DFT results

When cubic Pt1 Ru1 Zn1 Zr1 (#216) is calculated with HSE06, the formation energy is -0.83 eV/atom.
When monoclinic Al1 Cl6 Lu1 (#5) is calculated with DD-r2SCANH+SOC, the calculated smallest direct gap is 8.183 eV.
When TaWSi2C4 (P3m1) is calculated with HISS, the volume is 11.6 Å³/atom.
We ran r2SCAN+D3(BJ)-ATM+SOC on orthorhombic Al1 Au3 Zn2 (#65) and found that its volume is 15.5 Å³/atom.
When rhombohedral N2 V1 Y1 (#166) is calculated with PET-OMAD-S (machine-learned potential), the bulk modulus is 230 GPa.
We ran r²SCAN on Ti4CuZn (P4/mmm) (remark: without LO-TO splitting) and found that its highest zone-center phonon frequency is 291 cm-1.
As measured, unstrained SnO2 (P42/mnm) has a volume of 11.92 Å³/atom (diffraction). We ran r²SCAN on cassiterite (tin(IV) oxide) (uniaxial strain ε = +1.2% along [001]) and found that its volume is 12.2 Å³/atom.
We ran PBEsol on Ti2Ge (I4/mmm) and found that its volume is 15.7 Å³/atom.
We ran r²SCAN on Sc5Al3N8 (P4mm) and found that its hole mass (harmonic mean over directions) is 0.387 m_e.
We ran mBEEF on monoclinic Li2 Na2 O4 Zr1 (#12) (remark: doubtful: it includes the strain energy of another functional's geometry) and found that its formation energy is -2.58 eV/atom.
When In4AlAs4Sb (R3m) is calculated with r2SCAN50, the calculated band gap is 1.94 eV.
When Be2ZnHgS4 (P-42m) (+1% biaxial strain in the (001) plane, other dimensions held) is calculated with PBEsol, the energy relative to the unstrained cell is 1.896 meV/atom and the mean in-plane stress, positive in tension is 1.669 GPa.
When orthorhombic Cr2 Ni3 Pt3 (#69) is calculated with MACE-MPA-0 (machine-learned potential), the shear modulus (Hill average) is 104.3 GPa, the Young's modulus (Hill average) is 266.7 GPa, the highest zone-centre vibration of the computed cell is 245.2 cm⁻¹, the energy of mixing from CrPt3 and CrNi3 in the Pm-3m structure is -31.77 meV/atom, the Poisson's ratio (Hill average) is 0.279 and the longitudinal speed of sound in a polycrystal is 5.033 km/s.
When monoclinic Pb4 Sn1 Te5 (#12) is calculated with PBEsol (remark: without LO-TO splitting), the highest zone-center phonon frequency is 110 cm-1.
We ran PET-OMat-S (machine-learned potential) on orthorhombic Hf2 Mg3 Pd3 Ti1 Zr3 (#35) and found that its formation energy is -0.39 eV/atom.
We ran HSE06 on MgCdO2 (R3m) and found that its calculated smallest direct gap is 2.180 eV.
When rhombohedral Al1 In1 O3 (#155) is calculated with PBEsol, the lowest optical phonon at the zone centre (negative if imaginary) is 148.6 cm⁻¹, the mean electronic relative permittivity is 4.178, the mean lattice thermal conductivity at 300 K is 8.418 W/(m K), the lattice thermal conductivity across the c axis at 300 K is 8.569 W/(m K), the lattice thermal conductivity along the c axis at 300 K is 8.115 W/(m K) and the mean lattice thermal conductivity at 300 K with a single isotope of each element is 8.424 W/(m K).
We ran PBEsol on HfNbV2C4 (Cmmm) and found that its volume is 10.3 Å³/atom.
We ran r²SCAN on Ag2CuSi (P4/mmm) and found that its formation energy is 0.29 eV/atom.
We ran PBEsol on rhombohedral Mg1 Se1 Te3 Zn3 (#160) (remark: without LO-TO splitting) and found that its highest zone-center phonon frequency is 266 cm-1.
When monoclinic Cu1 S1 Se2 Sn1 Y1 (#9) is calculated with r²SCAN, the lowest optical phonon at the zone centre (negative if imaginary) is 48.56 cm⁻¹, the mean electronic relative permittivity is 8.821 and the long-wavelength refractive index (mean over directions) is 2.970.
When orthorhombic Al1 Ga1 Mn4 (#65) (biaxially strained by -2.4% in the (001) plane) is calculated with SCAN+rVV10, the density of states within about 0.2 eV of the Fermi level is 0.970 states/eV per atom.
We ran LDA on Hf2MoN (Immm) and found that its calculated band gap is 0.00 eV.
When tetragonal C2 K1 S2 (#139) is calculated with HSE06, the calculated band gap is 2.30 eV.
We ran PBEsol on tetragonal Cu2 P4 Si1 Sn1 (#82) and found that its bulk modulus is 92 GPa.
We ran r2SCAN+rVV10+SOC on rhombohedral B1 Zr2 (#166) and found that its calculated band gap is 0.00 eV.
We ran HSE06+D3(BJ) on monoclinic Pt2 S2 Se4 Ti1 (#12) (at the lattice parameters of HfPt<sub>2</sub>S<sub>2</sub>Se<sub>4</sub>) and found that its lowest optical phonon at the zone centre (negative if imaginary) is -106.7 cm⁻¹.
When monoclinic Ca2 Ga4 S1 Se7 (#6) is calculated with HSE06 (remark: doubtful: it includes the strain energy of another functional's geometry), the energy of mixing from CaGa2S4 and CaGa2Se4 in the Cccm structure is 2.205 meV/atom.
We ran r²SCAN on In2GaP2Bi (Cm) and found that its lowest optical phonon at the zone centre (negative if imaginary) is 32.09 cm⁻¹.
When orthorhombic Al1 As2 Ga3 P2 (#42) (shear strain of +3.6% between the [010] and [001] directions) is calculated with GFN1-xTB (tight binding), the energy relative to the unstrained cell is 3.772 meV/atom and the shear stress is 1.518 GPa.
When rhombohedral Be1 Cd4 Se1 Te4 (#160) is calculated with r²SCAN, the hole mass (harmonic mean over directions) is 0.250 m_e.
We ran r²SCAN on monoclinic Al3 In1 S2 Si2 (#5) and found that its formation energy is -0.41 eV/atom.